Calculated properties

Formula	Symmetry	System	measured	Functional	Remark	Result
NaSrVF6	P312, no. 149	neutral vanadium interstitial, 27-site supercell	-	PBE0	-	theoretical largest spacing between adjacent energy levels near the Fermi level 2.788 eV; theoretical highest occupied to lowest unoccupied eigenvalue gap 0.000 eV; net magnetic moment of the simulation cell (spin only) 11 μ_B; maximum local spin moment 2.458 μ_B
Mg3Cd3Zn2S8	P-4, no. 81	-	-	hybrid DFT (HSE06)	-	theoretical largest spacing between adjacent energy levels near the Fermi level 3.208 eV; theoretical highest occupied to lowest unoccupied eigenvalue gap 3.208 eV
rhombohedral LaGaO3	R-3c, no. 167	tellurium-on-gallium substitution (TeGa), 1 out of 6	undoped LaGaO3 (orthorhombic perovskite, Pnma): band gap 4.4 eV	Hartree-Fock	-	theoretical largest spacing between adjacent energy levels near the Fermi level 8.281 eV; theoretical highest occupied to lowest unoccupied eigenvalue gap 8.281 eV
Nb4Pt5Ge5	C2	-	-	hybrid DFT (HSE06)	-	theoretical largest spacing between adjacent energy levels near the Fermi level 1.401 eV; theoretical highest occupied to lowest unoccupied eigenvalue gap 1.401 eV
Sn2Ge2S3Se5	P3m1	neutral Sn-on-Ge antisite (next to 6 Se), 36-atom cell	-	ωB97X	-	theoretical largest spacing between adjacent energy levels near the Fermi level 5.197 eV; theoretical highest occupied to lowest unoccupied eigenvalue gap 5.197 eV
MgH4O2At2	C2/m, no. 12	sulfur-on-oxygen substitution (SO), 1 out of 8	-	DFT (r2SCAN)	-	theoretical largest spacing between adjacent energy levels near the Fermi level 3.123 eV; theoretical highest occupied to lowest unoccupied eigenvalue gap 3.123 eV
In3GaAl2P6	Pm	neutral Ga-on-In antisite (site 2 of 3), 24-atom cell	-	DD-r²SCANH	-	theoretical largest spacing between adjacent energy levels near the Fermi level 2.355 eV; theoretical highest occupied to lowest unoccupied eigenvalue gap 2.355 eV
ordered Cd0.875Hg0.125Se	P3m1, no. 156	arsenic-on-selenium substitution (AsSe) (site 4 of 8), 1 out of 24	-	hybrid DFT (HSE06)	-	theoretical largest spacing between adjacent energy levels near the Fermi level 0.803 eV; theoretical highest occupied to lowest unoccupied eigenvalue gap 0.000 eV
InAlAsSb	R3m, no. 160	zinc-on-aluminum substitution (ZnAl), 1 out of 7	-	DFT (r2SCAN)	-	theoretical largest spacing between adjacent energy levels near the Fermi level 0.312 eV; theoretical highest occupied to lowest unoccupied eigenvalue gap 0.000 eV
ordered Mg0.625Zn0.375O	P3m1, no. 156	calcium-on-magnesium substitution (CaMg) (site 1 of 5), 1 out of 15	-	hybrid DFT (HSE06)	-	theoretical largest spacing between adjacent energy levels near the Fermi level 3.453 eV; theoretical highest occupied to lowest unoccupied eigenvalue gap 3.453 eV
Sn2GeSi3N8	Cm, no. 8	-	-	hybrid DFT (HSE06)	-	theoretical largest spacing between adjacent energy levels near the Fermi level 3.125 eV; theoretical highest occupied to lowest unoccupied eigenvalue gap 3.125 eV
Zr6CoCl15	Im-3m, no. 229	neutral chlorine monovacancy (VCl) (site 1 of 2), 44-site supercell	-	DFT-PBEsol	doubtful: the moment doesn't fit the electron count, so bands are partly filled on this k-mesh	theoretical largest spacing between adjacent energy levels near the Fermi level 0.979 eV; theoretical highest occupied to lowest unoccupied eigenvalue gap 0.000 eV
monoclinic Ba2BiTaO6	-	magnesium-on-bismuth substitution (MgBi), 1 out of 4	Ba2BiTaO6 (R-3): band gap 3.2 eV (film, 40 nm, optical absorption)	hybrid DFT (HSE06)	-	theoretical largest spacing between adjacent energy levels near the Fermi level 3.411 eV; theoretical highest occupied to lowest unoccupied eigenvalue gap 0.000 eV
Cd2HgZn3S6	P3m1, no. 156	copper-on-zinc substitution (CuZn) (site 1 of 3), 1 out of 12	-	DFT (r2SCAN)	doubtful: the moment doesn't fit the electron count, so bands are partly filled on this k-mesh	theoretical largest spacing between adjacent energy levels near the Fermi level 1.143 eV; theoretical highest occupied to lowest unoccupied eigenvalue gap 0.000 eV
SrGa2Te4	Cccm, no. 66	neutral tellurium monovacancy (VTe) (site 1 of 2), 28-site supercell	undoped SrGa2Te4 (I4/mcm): band gap 0.93 eV (powder, 295 K, diffuse reflectance)	DFT (r2SCAN)	-	theoretical largest spacing between adjacent energy levels near the Fermi level 0.741 eV; theoretical highest occupied to lowest unoccupied eigenvalue gap 0.741 eV
Rb2Mg3GeP4	C222, no. 21	carbon-on-phosphorus substitution (CP), 1 out of 16	-	hybrid DFT (HSE06)	-	theoretical largest spacing between adjacent energy levels near the Fermi level 1.347 eV; theoretical highest occupied to lowest unoccupied eigenvalue gap 1.347 eV; net magnetic moment of the simulation cell (spin only) 1 μ_B; maximum local spin moment 0.470 μ_B
TiO2(B)	C2/m	Se substituting for O (site 2 of 4), 1 in 24	TiO2 (TiO2 (B), C2/m): band gap 3.0 eV (n-type)	DD-r²SCANH	-	theoretical largest spacing between adjacent energy levels near the Fermi level 2.597 eV; theoretical highest occupied to lowest unoccupied eigenvalue gap 2.597 eV
Pb4Sn4Se3Te5	Cm	neutral Se-on-Te antisite (site 1 of 4), 32-atom cell	-	r²SCAN+rVV10	-	theoretical largest spacing between adjacent energy levels near the Fermi level 0.518 eV; theoretical highest occupied to lowest unoccupied eigenvalue gap 0.518 eV
Zn3Ga2Se6	R3, no. 146	indium-on-zinc substitution (InZn), 1 out of 9	-	hybrid DFT (HSE06)	-	theoretical largest spacing between adjacent energy levels near the Fermi level 1.834 eV; theoretical highest occupied to lowest unoccupied eigenvalue gap 0.000 eV
SnSi5C6	Cm	-	-	HSE06@PBE	-	theoretical largest spacing between adjacent energy levels near the Fermi level 2.875 eV; theoretical highest occupied to lowest unoccupied eigenvalue gap 2.875 eV
HAlSO5	C2/c, no. 15	neutral aluminum monovacancy (VAl), 32-site supercell	-	DFT (r2SCAN)	-	theoretical largest spacing between adjacent energy levels near the Fermi level 5.812 eV; theoretical highest occupied to lowest unoccupied eigenvalue gap 0.000 eV
Cd4HfSnO8	P2/m	neutral Cd interstitial, 28-atom cell	-	hybrid DFT (HSE06)	-	theoretical largest spacing between adjacent energy levels near the Fermi level 1.761 eV; theoretical highest occupied to lowest unoccupied eigenvalue gap 0.000 eV
Hf4SSe6Te	Cm	neutral Te-on-Se antisite (site 4 of 6), 36-atom cell	-	HSE06+D3(BJ)	-	theoretical largest spacing between adjacent energy levels near the Fermi level 0.687 eV; theoretical highest occupied to lowest unoccupied eigenvalue gap 0.687 eV
Bi2SSeI2	-	bromine-on-iodine substitution (BrI) (site 2 of 2) in a sheet, 1 out of 12	-	hybrid DFT (HSE06)	-	theoretical largest spacing between adjacent energy levels near the Fermi level 2.225 eV; theoretical highest occupied to lowest unoccupied eigenvalue gap 2.225 eV